First-principles data

r²SCAN predicts that tetragonal LaCuOTe (P4/nmm, tetragonal) has a net magnetic moment μ of 0.00 μ_B/atom.
r²SCAN predicts that hexagonal Zr₃Ru₃GeAs₂ (P6̄2m, hexagonal) has a calculated band gap E_g of 0.00 eV.
r²SCAN+rVV10 with independent particles and HSE06's gap, at long wavelengths gives monoclinic CsBrCl₄ (C2/m, monoclinic) a zero-frequency birefringence at the independent-particle level of 0.643 and an index of refraction n(λ → ∞) at the independent-particle level of 1.94.
GGA-PBEsol predicts that rhombohedral copper sulfide CuS (R3̄m, rhombohedral) has a ρ of 4.72 g/cm3 and a density of states at the Fermi energy of 0.37 per eV per atom. In the lab, CuS (covellite, P63/mmc) shows a density of 4.6 g/cm³.
r²SCAN+rVV10 gives trigonal Li-Mg-Bi compound Li₂MgBi₂ (P3̄m1, trigonal) a net magnetic moment μ of 0.00 μ_B/atom.
HSE predicts that MnGeP₂ chalcopyrite has a calculated band gap E_g of 1.83 eV.
r²SCAN+rVV10 gives tetragonal KNbO₂F (P4/mmm, tetragonal) a net magnetic moment μ of 0.00 μ_B/atom.
Boltzmann equation in PET-MAD (on a structure that the potential relaxed and DFT didn't) gives hexagonal KBC₇ (P6̄m2, hexagonal) (temperature: 300) a mean lattice thermal conductivity κ_L at room temperature (BTE, machine learning potential) of 52.30 W m-1 K-1, a κ_L along the highest-κ_L direction (BTE, MLIP, 300 K) of 77.30 W m-1 K-1, a LTC in the most thermally resistive direction at room temperature from the phonon Boltzmann equation with MLIP force constants of 2.30 W m-1 K-1, an anisotropy factor κ_lat(max)/κ_lat(min) at room temperature from the BTE with MLIP force constants of 34.28, a MLIP-BTE average κ_lat at room temperature with no isotope scattering of 57.20 W m-1 K-1 and an avg. phonon linewidth/frequency (300 K, BTE, ML potential) of 2.1 %.
r²SCAN gives monoclinic ordered Ba₀.₇₅Ca₀.₂₅TiO₃ (Cm, monoclinic) a net magnetic moment μ of 0.00 μ_B/atom.
r²SCAN+rVV10 predicts that rhombohedral Y₂(O₂)₃ (R3̄c, rhombohedral) has a volume of 11.4 Å³ per atom.
linear response in r²SCAN predicts that rhombohedral Sr₅Ga₅Si₃H₂ (R3m, rhombohedral) has a total EPC strength of 0.87.
HSE predicts that cubic sodium thallium bismuth fluoride NaTl₂BiF₆ (Fm3̄m, cubic) has a calculated minimum direct band gap of 4.99 eV.
r²SCAN+rVV10 predicts that hexagonal rubidium indium oxide Rb₃InO₃ (P6₃/m, hexagonal) has a net magnetic moment μ of 0.00 μ_B/atom.
r²SCAN gives tetragonal rhenium oxide ReO₂ (P4/mmm, tetragonal) a volume of 10.9 Å³ per atom. Experiment gives ReO2 (Pbcn) a volume of 10.41 Å³/atom (diffraction).
r²SCAN gives orthorhombic NaMg₂Se₂Cl (Cmc2₁, orthorhombic) a max. k_t² of 8.3 %, a maximum longitudinal piezoelectric strain coefficient of 18.2 pC/N, a maximum longitudinal piezoelectric stress coefficient of 0.51 C m⁻², a maximum effective transverse piezoelectric coefficient e31,f of 0.48 C m⁻², a maximum piezoelectric voltage constant g_33 of 261.0 mV m/N and a maximum energy harvesting figure of merit e31,f²/ε of 3.8 GPa.
r²SCAN+rVV10 gives ScRh(BO3)2 (R-3) a volume of 9.5 Å³ per atom.